DFT results

TaNbN2 [P-6] by DFT (PBEsol) (remark: doubtful) => density of states within about 0.4 eV of the Fermi level 0.132 states/eV per atom
CdI2O6 [P212121], sheet, 2 layers by SevenNet-0+D3(BJ) (machine-learned potential) => cleavage energy 0.86 J/m²
hexagonal MoCu₂Rh [P6̄m2] by r2SCAN meta-GGA => density of states within about 0.4 eV of the Fermi level 0.793 states/eV per atom
fct CoPt(110), t_film = 7.6 Å by r2SCAN meta-GGA => net magnetic moment 1.25 μB per atom
hexagonal HfWN₂ [P6̄m2], neutral W vacancy defect, 36-atom cell, μi = μi(pure element) by MACE-MPA-0 (machine-learned potential) => formation energy -0.27 eV
trigonal TiPtSe₄ [P3̄m1] by r²SCAN+D3(BJ)-ATM => density of states within about 0.4 eV of the Fermi level 0.252 states/eV per atom
BiSbI6 [R3], sheet, 1 layer by r²SCAN+D3(BJ) => calculated band gap 2.58 eV
orthorhombic CoCuAl₂(100) [Pmn2₁], t_film = 8.3 Å by PET-OMat-S (machine-learned potential) => surface energy 1.36 J/m²
Ba2YCu3O8 [P4/mmm], La substituting for Ba, 1 in 4 by SevenNet-0 (machine-learned potential) => substitution energy -3.46 eV
orthorhombic Co₃Fe₂Ni [Pmm2] by DFT (PBEsol) => density of states within about 0.2 eV of the Fermi level 1.051 states/eV per atom, spin polarisation near the Fermi level -59.45 %, largest spin moment on one atom 2.534 μB
α-gallium phosphate by DFT (PBEsol) (remark: doubtful: it includes the strain energy of another functional's geometry) => formation energy -2.08 eV per atom [experiment: formation enthalpy -1413 kJ/mol (trigonal)]
Fe2STe [P21/m], sheet, 1 layer by PBE+D3(BJ) (remark: doubtful) => density of states within about 0.2 eV of the Fermi level 0.609 states/eV per atom, spin polarisation near the Fermi level 25.60 %, largest spin moment on one atom 1.892 μB
tetragonal Mg₃F₂Br₄(100) [I4/mmm], t_film = 3.9 Å by DFT (PBE) => calculated band gap 2.42 eV
orthorhombic Ge₅Si(010) [Imm2], 18.2 Å thick hydrogen-passivated film by optB88-vdW => calculated smallest direct gap 0.679 eV
beta-gallium nitride, substitutional Si on the N site, 1 in every 16 substituted by r2SCAN meta-GGA => calculated gap between filled and empty levels 0.000 eV
rock-salt NaF [Fm-3m] by rev-vdW-DF2 => volume 12.5 Å³ per atom [experiment: volume 12.49 Å³/atom (341 K, diffraction)]
monoclinic WMo₂(010) [C2/m], t_film = 4.4 Å by vdW-DF2 => density of states within about 0.2 eV of the Fermi level 1.024 states/eV per atom
γ-TiFeH₂ [Cmmm] by DFT (PBE) (remark: doubtful) => density of states within about 0.4 eV of the Fermi level 0.664 states/eV per atom
delafossite PdCoO₂(112̄0), t_film = 5.6 Å by r2SCAN meta-GGA => work function 4.79 eV [experiment: PdCoO2 (R-3m): work function 7.8 eV (single crystal, (0001) face, scanning tunnelling microscopy)]
InAl3As4 [I4/mmm], (100) surface, 5.4 Å film by DFT (PBEsol) => density of states within about 0.2 eV of the Fermi level 0.455 states/eV per atom
trigonal Ti₅NbN₆ [P3̄m1], substitutional C on the N site (site 2 of 3), dopant: C, 4.17% by DFT (PBE) => density of states within about 0.4 eV of the Fermi level 0.427 states/eV per atom
hexagonal W₂AlN [P6₃/mmc], substitutional O on the N site, 1 in every 8 substituted by DFT (PBE) => lattice constant a 2.832 Å, lattice constant c 14.97 Å, mean distance from the doped site to its 6 nearest neighbours 2.248 Å, change in volume per atom 0.225 %
Hf2TiVO8 [C222] by DFT (PBEsol) => volume 12.4 Å³ per atom
tetragonal IrPd₂NiGe₂ [P4̄m2] by DFT-LDA => density of states within about 0.4 eV of the Fermi level 0.406 states/eV per atom